DFT results

formula & symmetry & case & functional & volume [Å³ per atom] & measured \\
\hline
MgLaCo2P2 & P-3m1 & - & SevenNet-l3i5 (machine-learned potential) & 16 & - \\
Al$_6$ZrHf$_2$ & P6/mmm & - & PET-OMat-S (machine-learned potential) & 18 & - \\
B$_3$N$_2$P & Imm2 & (100)-plane biaxial strain: +2.4% & DFT (r2SCAN) & 8 & - \\
Cs2PuBr5Cl & Cm & - & PET-OMat-S (machine-learned potential) & 40 & - \\
Cu$_4$RhNb & F$\bar{4}$3m & - & DFT (r2SCAN) & 13 & - \\
BiIn & I4/m & - & HISS & 30 & BiIn (P4/nmm): volume = 29.88 Å³/atom (diffraction) \\
AgCuLu$_4$La$_2$ & I4mm & - & DFT (PBEsol) & 26 & - \\
CrGa2S4 & P-3m1 & -1.5% biaxial strain in the (0001) plane & rVV10 & 20 & - \\